First-principles data

Calculations on Mo2Ag2CuAl3 (space group #99) with HISS yield a theoretical energy band gap of 0.00 eV.
With r2SCAN, we obtain for Sc3CuAu (space group #10) a volume of 20.8 Å^3/atom.
Calculations on Lu4PAsSb2 (space group #10) with PBEsol yield a D(E) averaged from about 0.2 eV below to about 0.2 eV above EF of 0.171 states/eV per atom.
Calculations on TaCo2Al (space group Fm-3m) (-0.5% biaxial strain in the (001) plane) with PBEsol+SOC (remark: doubtful: the smearing may have much effect on the result) yield a magnetic moment of 0.48 μB/atom. When unstrained TaCo2Al (Fm-3m) is measured, the saturation moment per atom is 0.375 μB.
Calculations on SrCa2Te3 (space group #12) (Immm configuration) with B1WC yield a theoretical energy band gap of 2.42 eV.
Calculations on Y8AsP3Sb4 (space group #139) with PBEsol yield a D(E) averaged from about 0.4 eV below to about 0.4 eV above EF of 0.137 states/eV per atom.
Calculations on L12 YPd3 with r2SCAN yield a unit-cell parameter a of 4.100 Å, a mass per unit volume of 9.834 g/cc and a mean distance to the closest neighbouring atom of 2.899 Å. As measured, YPd3 (Pm-3m) has a = 4.068 Å (diffraction).
Calculations on Sc2Se2Te (space group #71) (+0.5% (001) biaxial strain) with SCAN+rVV10 yield an effective mass of electrons of 0.55 mₑ.
Calculations on AmCl3 (space group #176) with r2SCAN yield a ΔEf of -2.30 eV atom⁻¹. As measured, it has a formation enthalpy of -977.8 kJ/mol, or -2.534 eV/atom (298.15 K).
With PBEsol0, we obtain for Ga4Al3As7 (space group R3) a theoretical energy band gap of 2.52 eV.
With BEEF-vdW, we obtain for Hf4Pt3Au (space group #6) a volume of 19.3 Å^3/atom.
Calculations on MnAu2 (space group #139) with PBEsol+SOC yield a magnetic moment of 1.31 μB/atom. As measured, it has a saturation moment per atom of 1.13 μB (tetragonal, in a saturating field, field-induced ferromagnetic state, fields up to 300 kOe, pulsed-field magnetization).
Calculations on Sc6UO12 (space group #148) with MACE-MPA-0+D3(BJ) (machine-learned potential) yield a volume of 11.9 Å^3/atom.
Calculations on MgTe (space group #216) (-0.5% (110) biaxial strain) with GW (G0W0 from PBE) yield a theoretical energy band gap of 3.70 eV. In experiments on unstrained MgTe (F-43m), the band gap is 3.6 eV.
With rev-vdW-DF2, we obtain for In2Ga2SSe3 (space group Pm) (-3.6% biaxial strain in the (001) plane) an effective mass of electrons of 0.15 mₑ.
With PBE0, we obtain for La4PtO8 (space group #65) (in the unit cell of La4NiO8) a theoretical energy band gap of 3.70 eV.
With r2SCAN, we obtain for PtSi2 (space group #12) a volume of 15.7 Å^3/atom.
With PBEsol, we obtain for AlAsO4 (space group #20) a ΔEf of -2.03 eV atom⁻¹. Experiment gives AlAsO4 (P3121) a formation enthalpy of -1431.1 kJ/mol (298.15 K).
With PBEsol, we obtain for Y3GaO6 (space group #36) (+2% (001) biaxial strain) a strain energy of 8.254 meV per atom and a mean in-plane stress (negative in compression) of 5.112 GPa.
With LDA, we obtain for V4Mn5O12 (space group #15) a magnetic moment of 1.36 μB/atom.
With r2SCAN, we obtain for PbSn2ZnS4 (space group #99) a mass per unit volume of 5.588 g/cc, a mean distance to the closest neighbouring atom of 2.607 Å, a unit-cell parameter a of 4.068 Å, a cell parameter along the c axis of 11.46 Å and an average nearest-neighbor distance at the 6-coordinate S site of 2.877 Å.
Calculations on HgWF6 (space group #148) with HSE06 yield a strong optical absorption onset E_onset at 10 μm⁻¹ of 1.945 eV, a 589 nm reflectivity of 18.26 %, a refractive index at 589 nm of 1.591, an extinction coefficient at 589 nm of 1.036, a refractive index at 193 nm of 2.914 and an extinction coefficient at 193 nm of 1.710.
Calculations on VSn2PtS8 (space group #164) (ferromagnetic (0001) planes stacked antiferromagnetically) with r²SCAN+rVV10 yield a magnetic moment of 0.00 μB/atom.
Calculations on RuW3Ni2Ag2Al8 (space group #69) with MACE-MPA-0 (machine-learned potential) yield a Voigt–Reuss–Hill shear modulus of 55.49 GPa, a Young's modulus E in the Hill approximation of 149.7 GPa, a νH of 0.349, a longitudinal sound velocity vl (polycrystalline) of 5.269 km/s, a transverse acoustic velocity vT in polycrystalline form of 2.537 km/s and a Debye characteristic temperature from elastic data of 348.5 K.